Calculated properties

β-TaNO [P21/c], -0.8% biaxial strain in the (010) plane
functional: HSE06
calculated VBM–CBM gap: 3.06 eV
expt.: unstrained TaNO (P21/c): band gap 2.5 eV (approximate value)

Hf1 Se1 Te1 [C2/m], under 4 GPa pressure
functional: LDA
calculated VBM–CBM gap: 0.00 eV

Cd1 S1 Se5 Zn5 [Pm]
functional: r²SCAN+D4
calculated VBM–CBM gap: 1.70 eV

Ag1 Al1 Cd2 S4 [I-42m]
functional: vdW-DF3-opt1
calculated VBM–CBM gap: 1.23 eV

C1 N1 Zr4 [Cmmm], (010) biaxial strain, ε = -2%
functional: HSEsol
calculated VBM–CBM gap: 0.00 eV

Sn2TeSe4S2 [C2]
functional: rVV10
calculated VBM–CBM gap: 0.15 eV

anticotunnite dilithium sulfide, -1.5% biaxial strain in (100), no Poisson relaxation
functional: r²SCAN
calculated VBM–CBM gap: 4.49 eV

In4 K1 [I4/mmm]
functional: r²SCAN+SOC
calculated VBM–CBM gap: 0.00 eV

ScZr2Zn [I-4m2]
functional: r²SCAN
calculated VBM–CBM gap: 0.00 eV

fcc elemental rhodium
functional: mBEEF
calculated VBM–CBM gap: 0.00 eV
expt.: band gap 0 eV (a metal, no gap)

Mg4 Pb1 Se5 [Imm2]
functional: LDA
calculated VBM–CBM gap: 1.46 eV

C1 N3 Ru1 Ti3 [P4mm], same cell size and shape as Ti₃NbCN₃
functional: HISS
calculated VBM–CBM gap: 0.00 eV

Ga1 Ni4 Ti1 [F-43m]
functional: LDA
calculated VBM–CBM gap: 0.00 eV

Br1 Cl7 Sr4 [P-43m]
functional: PBEsol+D3(BJ)
calculated VBM–CBM gap: 4.80 eV

silicon ditelluride [I-42d]
functional: HSE06
calculated VBM–CBM gap: 1.75 eV

C1 N4 Nb1 Ta4 [P3m1]
functional: PBEsol+DMFT
calculated VBM–CBM gap: 0.00 eV